DFT results

r2SCAN meta-GGA gives the (210) surface of Ni3RhSi4 (Pmn21) (no spin) an E<sub>vac</sub> − E<sub>F</sub> of 4.66 eV.
r2SCAN+rVV10 predicts that a (331) slab of Sc<sub>2</sub>OsPd (Fm-3m) has an E<sub>vac</sub> − E<sub>F</sub> of 3.85 eV.
r2SCAN+rVV10 gives a (112) slab of Ba<sub>4</sub>Sn<sub>2</sub>Bi<sub>5</sub> (P2/m) an E<sub>vac</sub> − E<sub>F</sub> of 3.45 eV.
DFT (PBEsol) gives a (310) slab of antiperovskite Er<sub>3</sub>TlC an E<sub>vac</sub> − E<sub>F</sub> of 3.04 eV.
r2SCAN meta-GGA predicts that a (105) slab of Fe<sub>5</sub>AlSi<sub>4</sub> (P4/mmm) (NSP calculation) has an E<sub>vac</sub> − E<sub>F</sub> of 4.89 eV.
r2SCAN meta-GGA predicts that a (101) slab of LaIrCu (Pnma) has an E<sub>vac</sub> − E<sub>F</sub> of 2.76 eV.
r2SCAN meta-GGA gives the (10-14) surface of Dy2NiAs2 (P63/mmc) (no spin) an E<sub>vac</sub> − E<sub>F</sub> of 3.49 eV.
r2SCAN meta-GGA predicts that a (211) slab of Sc<sub>2</sub>ZnGe<sub>2</sub> (P4/mbm) has an E<sub>vac</sub> − E<sub>F</sub> of 3.98 eV.
r2SCAN+rVV10 predicts that a (001) slab of Zr<sub>6</sub>Mn<sub>7</sub> (C2/m) has an E<sub>vac</sub> − E<sub>F</sub> of 3.55 eV.
DFT (PBEsol) gives a (001) slab of Mg<sub>3</sub>ZnGa<sub>3</sub> (C2/m) an E<sub>vac</sub> − E<sub>F</sub> of 4.00 eV.
r2SCAN meta-GGA predicts that a (112) slab of Rh<sub>2</sub>Pt<sub>5</sub> (C2/m) has an E<sub>vac</sub> − E<sub>F</sub> of 5.50 eV.
r2SCAN+D4 gives a (10-17) slab of pilsenite (Bi<sub>4</sub>Te<sub>3</sub>) an E<sub>vac</sub> − E<sub>F</sub> of 4.12 eV.
r2SCAN meta-GGA predicts that a (10-1) slab of Sm<sub>2</sub>RhCu (P2<sub>1</sub>/m) has an E<sub>vac</sub> − E<sub>F</sub> of 3.08 eV.
r2SCAN meta-GGA gives a (001) slab of Y<sub>4</sub>Ni<sub>2</sub>GaGe<sub>4</sub> (C2/m) (NSP calculation) an E<sub>vac</sub> − E<sub>F</sub> of 2.76 eV.
r2SCAN meta-GGA gives the (130) surface of Zr4GaN2 (Cmcm) an E<sub>vac</sub> − E<sub>F</sub> of 3.60 eV.
r2SCAN meta-GGA gives a (001) slab of Nb<sub>5</sub>Ge<sub>3</sub> (I4/mcm) an E<sub>vac</sub> − E<sub>F</sub> of 3.78 eV.
r2SCAN meta-GGA predicts that a (111) slab of Y<sub>5</sub>Ge<sub>6</sub> (Cmmm) has an E<sub>vac</sub> − E<sub>F</sub> of 3.76 eV.
r2SCAN meta-GGA gives a (112) slab of T2-Nb<sub>5</sub>SiB<sub>2</sub> an E<sub>vac</sub> − E<sub>F</sub> of 3.35 eV.
r2SCAN meta-GGA predicts that a (111) slab of D8m V<sub>5</sub>Si<sub>3</sub> has an E<sub>vac</sub> − E<sub>F</sub> of 4.40 eV.
r2SCAN meta-GGA predicts that a (21-30) slab of Cu<sub>3</sub>In (P6<sub>3</sub>/mmc) has an E<sub>vac</sub> − E<sub>F</sub> of 4.31 eV.
r2SCAN meta-GGA gives a (101) slab of Co<sub>3</sub>Al<sub>2</sub>B<sub>2</sub> (Cmmm) an E<sub>vac</sub> − E<sub>F</sub> of 4.94 eV.
r2SCAN meta-GGA predicts that a (10-4) slab of Sc<sub>6</sub>Se<sub>2</sub>S (P2<sub>1</sub>/c) has an E<sub>vac</sub> − E<sub>F</sub> of 3.31 eV.
r2SCAN meta-GGA predicts that a (111) slab of cubic Laves phase TiCr<sub>2</sub> (NSP calculation) has an E<sub>vac</sub> − E<sub>F</sub> of 3.05 eV.
r2SCAN meta-GGA predicts that a (012) slab of Zr<sub>2</sub>NiSi (P2<sub>1</sub>/m) (NSP calculation) has an E<sub>vac</sub> − E<sub>F</sub> of 4.11 eV.
r2SCAN meta-GGA predicts that a (0001) slab of Sc<sub>6</sub>Zr<sub>2</sub>O (P-3m1) has an E<sub>vac</sub> − E<sub>F</sub> of 3.72 eV.
r2SCAN meta-GGA gives a (111) slab of Ti<sub>3</sub>Co<sub>5</sub> (Cmmm) an E<sub>vac</sub> − E<sub>F</sub> of 4.25 eV.
r2SCAN meta-GGA gives a (01-18) slab of Ti<sub>3</sub>WC<sub>4</sub> (R-3m) an E<sub>vac</sub> − E<sub>F</sub> of 3.96 eV.
r2SCAN meta-GGA predicts that a (111) slab of Au has an E<sub>vac</sub> − E<sub>F</sub> of 5.21 eV. Experimentally, it has a work function of 5.31 eV ((111) face).
r2SCAN meta-GGA predicts that a (211) slab of CaPd<sub>2</sub>O<sub>4</sub> (I4<sub>1</sub>/a) has an E<sub>vac</sub> − E<sub>F</sub> of 4.94 eV.
r2SCAN meta-GGA gives a (301) slab of Nb<sub>8</sub>Ru (I4/mmm) an E<sub>vac</sub> − E<sub>F</sub> of 4.46 eV.
r2SCAN meta-GGA predicts that a (001) slab of Pd<sub>5</sub>Te<sub>2</sub> (C2/m) has an E<sub>vac</sub> − E<sub>F</sub> of 4.86 eV.
r2SCAN+D4 predicts that a (01-18) slab of Y<sub>2</sub>Cu<sub>2</sub>Se (R-3m) has an E<sub>vac</sub> − E<sub>F</sub> of 3.64 eV.